crystal	space group	case	functional	result	experiment
AlHfNaO4	I-4	-	DFT-r2SCAN	formation energy -3.05 eV/atom	-
Au3Y2Zn	R-3m	-	DFT-PBEsol	bulk modulus K 109 GPa	-
Li2MgCdAs2	P-4m2	on the lattice of Li2MgCdP2	DFT-HSE06	computed VBM–CBM gap 1.76 eV	-
MgCdHg3S5	R3m	-4.5% biaxial strain in the (10-10) plane, other dimensions held	DFT-HSE06	computed VBM–CBM gap 1.23 eV	-
Ag2BaIn2Mg	P-3m1	-	HISS	average volume per atom 27.0 Å^3/atom	-
Cs5HBr4	C2/m	-	DFT-HSE06	computed VBM–CBM gap 4.08 eV	-
GePbSi4	Imm2	-	DFT-PBEsol	average volume per atom 23.2 Å^3/atom	-
AsHgI3Zn2	Pm	-	DFT-r2SCAN	average volume per atom 34.8 Å^3/atom	-
GeMoSi	P3212	-	DFT-r2SCAN	average volume per atom 14.1 Å^3/atom	-
Ba2SrW2O9	R-3m	+1.12% shear strain between [1-100] and [0001]	DFT-r2SCAN	ΔE vs. the undeformed cell 0.300 meV per atom; shearing stress 0.625 GPa	-
SnTaTi2	Fm-3m	-	LAK	average volume per atom 18.4 Å^3/atom	-
rhombohedral perovskite AlLaO3	-	-	DFT-HSE06	computed VBM–CBM gap 5.33 eV	band gap = 5.6 eV (single crystal, optical measurement)